{"formula": "ZrTiCu2", "sg": "P4mm, tetragonal", "case": "(001) biaxial strain, ε = +1%", "xc": "DFT (PBE)", "average DOS within approximately ±0.4 eV of the Fermi level [states/eV per atom]": 1.014, "degree of spin polarisation around E_F [%]": -1.60, "highest spin moment of any atom [Bohr magnetons]": 1.106}
{"formula": "GeSi7", "sg": "Amm2, orthorhombic", "xc": "Tersoff (force field)", "cell volume per atom [Å³/atom]": 20.3}
{"formula": "Bi5SbSeTe8", "case": "ultrathin sheet", "xc": "revPBE+D3(BJ)", "harmonic mean of the directional hole effective masses [mₑ]": 0.664}
{"formula": "CuBiOTe", "sg": "P4/nmm", "case": "-1% biaxial strain in the (001) plane", "expt.": "unstrained CuBiOTe (P4/nmm): a = 4.035, c = 9.516 Å (polycrystal, X-ray diffraction)", "xc": "r2SCAN meta-GGA", "cell length a [Å]": 3.990, "lattice constant c [Å]": 9.744, "volumetric mass density [g/cm^3]": 8.909, "average distance from each atom to its closest neighbor [Å]": 2.496, "minimum first-shell coordination distance d_min of Bi [Å]": 2.346, "maximum first-shell bond length around bismuth [Å]": 2.346}
{"formula": "TiSSe", "sg": "P3m1", "case": "on the lattice of HfSSe", "xc": "optB88-vdW", "bulk modulus B [GPa]": 19}
{"formula": "YNi3", "sg": "Pm-3m", "expt.": "YNi3 (R-3m): ordered moment = 0.057 μB (for Ni, neutron diffraction)", "xc": "DFT (PBEsol)", "average DOS within approximately ±0.2 eV of the Fermi level [states/eV per atom]": 0.968, "⟨v_F⟩ [10⁵ m/s]": 2.261, "highest spin moment of any atom [Bohr magnetons]": 0.189}
{"formula": "fluorite CdF2", "sg": "Fm-3m", "expt.": "formation enthalpy = -700.4 kJ/mol (298 K, fluorine bomb calorimetry)", "xc": "PBE+D3(BJ)", "formation energy [eV atom⁻¹]": -2.19}
{"formula": "PbSnS2", "sg": "R-3m", "xc": "DFT (PBE)", "remark": "without LO-TO splitting", "highest optical phonon frequency at Γ [1/cm]": 221}
{"formula": "zinc-blende BeTe", "xc": "GFN1-xTB (tight binding)", "cell volume per atom [Å³/atom]": 21.4}
{"formula": "GaAl2P2As", "sg": "P3m1", "xc": "DFT (PBEsol)", "cell length a [Å]": 3.910, "lattice constant c [Å]": 9.586, "volumetric mass density [g/cm^3]": 3.409, "average distance from each atom to its closest neighbor [Å]": 2.377}
{"formula": "PtNi3Ga4", "sg": "R3", "case": "+0.5% biaxial strain in the (0001) plane", "xc": "DFT (PBE)", "out-of-plane strain ε_⊥ for the (0001) orientation [%]": -0.512}
{"formula": "InAg3O2", "sg": "Cmme, orthorhombic", "case": "at a pressure of 8 GPa", "xc": "r²SCAN+D3(BJ)", "theoretical electronic band gap [eV]": 0.00}
{"formula": "MoCoZn2", "sg": "P4/mmm, tetragonal", "xc": "DFT (PBE)", "cell volume per atom [Å³/atom]": 13.6}
{"formula": "Mn2Co4InAl", "sg": "R-3m, rhombohedral", "xc": "MACE-MPA-0 (machine-learned potential)", "formation energy [eV atom⁻¹]": -0.15}
{"formula": "rock-salt LuS", "xc": "PBE+D3(BJ)", "average DOS within approximately ±0.2 eV of the Fermi level [states/eV per atom]": 0.409, "⟨v_F⟩ [10⁵ m/s]": 9.455}
{"formula": "VTaSe4", "sg": "Cmmm", "case": "+1.5% uniaxial strain along [001], other dimensions held", "xc": "DFT (PBE)", "average distance from each atom to its closest neighbor [Å]": 2.525, "minimum first-shell coordination distance d_min of V [Å]": 2.489, "maximum first-shell bond length around vanadium [Å]": 2.619}
{"formula": "AuGaSSe", "sg": "R3m", "xc": "PBE+D4", "remark": "doubtful: it includes the strain energy of another functional's geometry", "formation energy [eV atom⁻¹]": -0.28}
{"formula": "perovskite BaSnO3", "expt.": "volume = 13.87 Å³/atom (diffraction)", "xc": "rigid-ion Morse (force field)", "cell volume per atom [Å³/atom]": 14.0}
{"formula": "GaB3N2P2", "sg": "P3m1, trigonal", "xc": "r²SCAN+rVV10", "remark": "doubtful: it includes the strain energy of another functional's geometry", "formation energy [eV atom⁻¹]": 0.06}
{"formula": "CuPt-type Ga2AsSb", "case": "(0001) biaxial strain, ε = -0.75%", "xc": "DFT-LDA", "cell volume per atom [Å³/atom]": 24.7}
{"formula": "PbZnSe2", "sg": "R-3m", "case": "-1.2% biaxial strain in the (0001) plane", "xc": "r2SCAN meta-GGA", "remark": "doubtful", "average DOS within approximately ±0.2 eV of the Fermi level [states/eV per atom]": 0.031}
{"formula": "Pb2ZrTiO6", "sg": "P4mm, tetragonal", "case": "(100) biaxial strain, ε = -3.6%", "xc": "DFT (PBE)", "cell volume per atom [Å³/atom]": 13.6}
{"formula": "NaLaS2", "sg": "I4_1/amd, tetragonal", "xc": "PET-MAD-S 1.6 (machine-learned potential)", "cell volume per atom [Å³/atom]": 25.3}
{"formula": "Mn3Fe3Sn2", "sg": "P-6m2, hexagonal", "xc": "DFT (PBE)", "average DOS within approximately ±0.2 eV of the Fermi level [states/eV per atom]": 0.802, "degree of spin polarisation around E_F [%]": 17.53, "highest spin moment of any atom [Bohr magnetons]": 1.952}